Calculated properties

At the HSE level, tetragonal SbSO (I4/mmm, tetragonal) (uniaxial strain ∥ [110]: -1%) shows a volume of 17.2 Å³ per atom.
At the HSE level, zinc-blende BP (F-43m, cubic) (uniaxial strain ∥ [001]: -2.4%) shows a volume of 11.4 Å³ per atom. Measurements on unstrained BP (F-43m) find a volume of 11.77 Å³/atom (diffraction).